Q: What does DFT (LDA) give for neutral Te on the S site (Te_S) (site 3 of 3) in monoclinic Bi2Sb2S3Te3 (Cm, #8) (30 atoms per supercell)?
A: The calculated widest gap near the Fermi level is 0.311 eV and the calculated gap between filled and empty levels is 0.311 eV.

Task: estimate the PBE0@PBE result for monoclinic MgZn4O5 (Cm, #8).
Answer: calculated widest gap near the Fermi level 3.528 eV and calculated gap between filled and empty levels 3.528 eV
Experimentally, Mg0.2Zn0.8O (wurtzite, P63mc) has a band gap of 3.58 eV (film, 300 K, UV-Vis transmittance and reflectance).

Q: What does PBEsol0 give for hexagonal ZnIn2S4 (P6_3mc, #186)?
A: The calculated widest gap near the Fermi level is 1.705 eV and the calculated gap between filled and empty levels is 1.705 eV.
In experiments on it, the band gap is 2.5 eV (hexagonal, powder, 300 K, UV-Vis diffuse reflectance).

Task: estimate the DFT-r2SCAN result for a neutral vacancy on the Pd sublattice (V_Pd) in orthorhombic Li2PdO2 (Immm, #71) (45 atoms per supercell) (remark: doubtful: the moment doesn't fit the electron count, so bands are partly filled on this k-mesh).
Answer: calculated widest gap near the Fermi level 1.325 eV and calculated gap between filled and empty levels 0.000 eV

Task: estimate the HSE06@PBE result for a C dopant on a N site (C_N) (site 1 of 8) in monoclinic Ge3Si3N8 (Pm, #6) (6.25% C substitution) (remark: doubtful).
Answer: calculated widest gap near the Fermi level 1.833 eV

Task: estimate the HSE06@PBE result for a neutral vacancy on the Se sublattice (V_Se) (site 1 of 2) in rhombohedral Zn2SSe (R3m, #160) (32 atoms per supercell).
Answer: calculated widest gap near the Fermi level 2.148 eV and calculated gap between filled and empty levels 2.148 eV

Q: What does AM05 give for gamma-Ge3N4 (Fd-3m, #227)?
A: The calculated widest gap near the Fermi level is 2.167 eV and the calculated gap between filled and empty levels is 2.167 eV.

Q: What does DFT-r2SCAN give for SnSe2 (I-42d)?
A: The calculated widest gap near the Fermi level is 1.662 eV and the calculated gap between filled and empty levels is 1.662 eV.
Measurements on SnSe2 (P-3m1) find a band gap of 1.05 eV (approximate value).